{"formula": "MoSb", "sg": "P-6m2, hexagonal", "xc": "LDA (VWN)", "product of resistivity and electron mean free path in the ab plane [10⁻¹⁶ Ω m²]": 14.70, "ρ0 × λ (∥ c) [10⁻¹⁶ Ω m²]": 13.66}
{"formula": "CaIr2", "sg": "Fd-3m, cubic", "case": "fixed SrIr2 cell", "xc": "DFT (r2SCAN)", "computed band-gap energy [eV]": 0.0, "observed": "unstrained CaIr2 (Fd-3m): band gap = 0 eV (a metal, no gap)"}